Crystal & Symmetry & Case & Method & Remark & Result & lab value \\
\hline
Pt3Zn & Fmmm & - & DFT-r2SCAN & - & volume 14.9 Å³ per atom & Pt3Zn (Pm-3m): volume 14.75 Å³/atom (diffraction) \\
NaScAs2O7 & C2 & - & DFT-HSE06 & - & calculated band gap 5.86 eV & - \\
GdPdZn2Al & Imm2 & - & DFT-PBEsol & - & volume 18.0 Å³ per atom & - \\
RbAgH2I4 & I222 & - & PBEsol+D3 & - & mean electron mass 0.30 electron masses & - \\
B2 NiMn & - & -1.6% uniaxial strain along [110] & DFT-HSE06 & - & calculated band gap 0.00 eV & unstrained NiMn (L1_0, P4/mmm): band gap 0 eV (a metal, no gap) \\
BaCuAgGeS$_3$Se & No. 1 & on the lattice of SrCuAgGeS3Se & TASK & - & calculated smallest direct gap 1.312 eV & - \\
RbIn$_2$ClBr$_2$ & No. 139 & - & DFT-r2SCAN & - & volume 36.4 Å³ per atom & - \\
ordered Ta$_{0.5}$Nb$_{0.5}$W$_2$ & No. 35 & - & DFT-r2SCAN & - & resistivity at 300 K 8.6 μΩ cm & - \\
strontium silver oxide (SrAgO$_2$) & No. 12 & +2.4% uniaxial strain along [001] & DFT-r2SCAN & - & volume 15.6 Å³ per atom & - \\
Sc$_3$In intermetallic & No. 194 & on the lattice of Ti3In & DFT-HSE06 & - & calculated band gap 0.00 eV & - \\
manganese zinc selenide (MnZnSe$_2$) & No. 166 & - & AM05 & not the ground state & net moment 1.21 μB per atom & - \\
MgSSeTeZn$_{2}$ & C2 & - & HISS & doubtful: it includes the strain energy of another functional's geometry & energy of mixing from MgZn2SSe2 and MgZn2STe2 in the Imm2 structure 8.685 meV/atom & - \\
cesium lithium zinc telluride (CsLiZnTe$_2$) & No. 119 & - & HLE16 & - & mean electronic relative permittivity 4.502; long-wavelength refractive index (mean over directions) 2.122 & - \\
titanium nitride (Ti$_6$N) & No. 162 & - & GFN1-xTB (tight binding) & without LO-TO splitting & top optical phonon 327 cm⁻¹ & - \\
ordered Rb$_{0.5}$Na$_{0.5}$Br & No. 166 & - & DFT-r2SCAN & - & volume 33.3 Å³ per atom & - \\
barium lanthanum vanadium oxide (BaLaV$_2$O$_5$) & No. 123 & - & r2SCAN+D3(BJ)-ATM & - & density of states within about 0.2 eV of the Fermi level 0.634 states/eV per atom; spin polarisation near the Fermi level 84.84 %; largest spin moment on one atom 1.638 μB & - \\